Calculated properties

We ran rVV10 on C2H7N3O2 (P-1) and found that its calculated electronic band gap is 3.4 eV.
When W2VSnS8 (Imm2) is calculated with HSE06+D3(BJ), the calculated electronic band gap is 0.0 eV.
We ran PBEsol on Sn2Si3 (Imma) and found that its calculated electronic band gap is 0.0 eV.
We ran r2SCAN+D4+SOC on Fr2ZnCdAs2 (P-6m2) (under biaxial strain of +1% in the (0001) plane) and found that its calculated electronic band gap is 0.0 eV.
When Ir2Sb3N (P21) is calculated with HSE03, the calculated electronic band gap is 0.0 eV.
In experiments on Cu2CdSnSe4 (I-42m), the band gap is 0.96 eV. When copper cadmium tin selenide (Cu2CdSnSe4) (C2) is calculated with LDA (VWN), the calculated electronic band gap is 0.0 eV.
When GePtO4 (I41md) is calculated with B3PW91, the calculated electronic band gap is 3.0 eV.
We ran r2SCAN on Ta4Ir5P5 (I-4) (pressure: 2 GPa) and found that its calculated electronic band gap is 1.1 eV.
When V3Te4Se2 (P3m1) is calculated with TM, the calculated electronic band gap is 0.0 eV.
When In5GaP5As (P3m1) is calculated with r2SCANh, the calculated electronic band gap is 1.1 eV.
When ScSi2 (Cmcm) (on the lattice of ScGe2) is calculated with HSE06, the calculated electronic band gap is 0.0 eV.
When a sheet of tin(IV) sulfide (SnS2) (strained +2.4% along both in-plane axes) is calculated with HSE06@PBE, the calculated electronic band gap is 2.5 eV.
We ran DD-r2SCANH on H4Hg2N2BrCl (Pmm2) (under biaxial strain of +2.4% in the (001) plane) and found that its calculated electronic band gap is 4.4 eV.
We ran revTPSS on Hf4Si5Ge3 (Cm) and found that its calculated electronic band gap is 0.0 eV.
When ScInGaAlAs4 (Pm) (pressure: 0.5 GPa) is calculated with r2SCAN, the calculated electronic band gap is 1.0 eV.
We ran r2SCAN on In3Al2P2N2As (Pm) (ε = +3% along [001], all other strain components zero) and found that its calculated electronic band gap is 0.0 eV.